First-principles data

W2MoSe4Te2 (space group P3m1, #156)
functional: LDA
calculated E_g: 0.7 eV

YSc4GaN6 (space group P2/m)
functional: r2SCAN
smallest first-neighbour distance of nitrogen: 2.212 Å
longest N bond length in the first coordination shell: 2.367 Å

Co5Fe3 (space group Cmmm, #65)
functional: PBEsol
ΔH_f: 0.0 eV atom⁻¹

InGe2Te3 (space group Immm, #71), +1.5% equibiaxial strain in (001)
functional: PET-OMat-S (machine-learned potential)
energy relative to the unstrained structure: 3.395 meV atom⁻¹
mean biaxial stress (tension positive): 1.277 GPa

HfZr2Ti2O10 (space group R3m, #160), pressure: 15 GPa
functional: HSE06
calculated minimum vertical band gap: 3.461 eV

Be3ZnS3Te (space group Pm, #6)
functional: r2SCAN
ΔH_f: -0.8 eV atom⁻¹

MnNi2Al (space group P4/mmm)
functional: r2SCAN
bulk modulus K: 167 GPa

PuGa (space group I4/mmm, #139)
functional: PBEsol+SOC
magnetization M: 2.5 μ_B/atom

Co2NiSiO4 (space group Fmm2)
functional: r2SCAN
cell volume per atom: 11 A^3/atom

Al4SnSiSe2 (space group I-4, #82)
functional: HSE06
calculated minimum vertical band gap: 1.763 eV
harmonic average of the effective mass of holes over crystal directions: 0.481 mₑ

dimolybdenum nitride (Mo2N) (space group P4_2/mnm, #136)
functional: r2SCAN
cell volume per atom: 12 A^3/atom
experiment: Mo2N (I41/amd): volume 11.76 Å³/atom (diffraction)

CsK2InBr4 (space group I4/mmm), at 2 GPa
functional: PBEsol
harmonic average of the effective mass of holes over crystal directions: 0.346 mₑ

V3PdCu (space group I4mm, #107)
functional: SCAN
calculated E_g: 0.0 eV

Ruddlesden-Popper distrontium stannate (space group I4/mmm, #139), pressure: 3 GPa
functional: HSE06
CBM effective mass: 0.35 mₑ

FeCoNi3 (space group Cmcm)
functional: PET-OMat-S (machine-learned potential)
cell volume per atom: 11 A^3/atom

TiTaRu3Al3 (space group Pmm2)
functional: RPA@r²SCAN
ΔH_f: -0.4 eV atom⁻¹